Calculated properties

r²SCAN predicts that SrMgAg5 (I-4m2) (-1% biaxial strain in the (001) plane) has a lattice constant a of 7.192 Å, a lattice constant c of 5.528 Å, a density of 7.565 g/cm³, a mean distance to the nearest neighbour of 2.830 Å, a shortest distance from Mg to its first shell of neighbours of 2.764 Å and a longest distance from Mg to its first shell of neighbours of 2.949 Å.
r²SCAN predicts that Cu4Ni2SiGeO10 (No. 8) (+1.5% uniaxial strain along [001]) has a lattice constant a of 9.416 Å, a lattice constant b of 6.235 Å, a lattice constant c of 8.080 Å, a density of 5.069 g/cm³, a mean distance to the nearest neighbour of 1.797 Å and a shortest distance from Ni to its first shell of neighbours of 2.017 Å.
r²SCAN predicts that SrPd2SnP (No. 107) (-1.2% biaxial strain in the (001) plane) has a lattice constant a of 4.401 Å, a lattice constant c of 10.56 Å, a density of 7.312 g/cm³, a mean distance to the nearest neighbour of 2.664 Å, a shortest distance from Sn to its first shell of neighbours of 2.667 Å and a longest distance from Sn to its first shell of neighbours of 2.672 Å.
GGA-PBEsol predicts that UPt (No. 63) (+1.2% biaxial strain in the (001) plane) (remark: doubtful: a label or description may not fit the structure that was computed) has a lattice constant a of 4.482 Å, a lattice constant b of 9.296 Å, a lattice constant c of 3.903 Å, a density of 17.69 g/cm³, a mean distance to the nearest neighbour of 2.643 Å and a shortest distance from U to its first shell of neighbours of 2.643 Å. When UPt (Cmcm) is measured, a = 3.703, b = 10.792, c = 4.391 Å (diffraction, on the paper's own axes).
r²SCAN predicts that Ba3Ge4 (Cmmm) (-1.5% biaxial strain in the (001) plane) has a lattice constant a of 11.63 Å, a lattice constant b of 12.10 Å, a lattice constant c of 12.32 Å, a density of 5.380 g/cm³, a mean distance to the nearest neighbour of 2.909 Å and a shortest distance from Ba to its first shell of neighbours of 3.285 Å. As measured, Ba3Ge4 (Cmmm) has a = 11.799, b = 12.21, c = 12.097 Å (diffraction, on the paper's own axes).
r²SCAN predicts that CoNiAl12 (No. 2) has a lattice constant a of 5.321 Å, a lattice constant b of 5.476 Å, a lattice constant c of 8.128 Å, a density of 3.483 g/cm³, a mean distance to the nearest neighbour of 2.531 Å and a shortest distance from Al to its first shell of neighbours of 2.446 Å.
r2SCAN+D3(BJ) predicts that C4H5NO4S (P-1) (-1% biaxial strain in the (100) plane) has a lattice constant a of 6.266 Å, a lattice constant b of 7.314 Å, a lattice constant c of 7.544 Å, a density of 1.851 g/cm³, a mean distance to the nearest neighbour of 1.205 Å and a shortest distance from H to its first shell of neighbours of 1.050 Å. When C4H5NO4S (P-1) is measured, a = 6.331, b = 7.472, c = 7.715 Å (150 K, X-ray diffraction, on the paper's own axes).
r²SCAN gives KCoF3 (P4/mmm) (+0.75% uniaxial strain along [001]) a lattice constant a of 4.013 Å, a lattice constant c of 4.092 Å, a density of 3.906 g/cm³, a mean distance to the nearest neighbour of 2.181 Å, a shortest distance from K to its first shell of neighbours of 2.838 Å and a longest distance from K to its first shell of neighbours of 2.866 Å. As measured, unstrained KCoF3 (cubic perovskite, Pm-3m) has a density of 3.821 g/cm³ (298 K, X-ray density).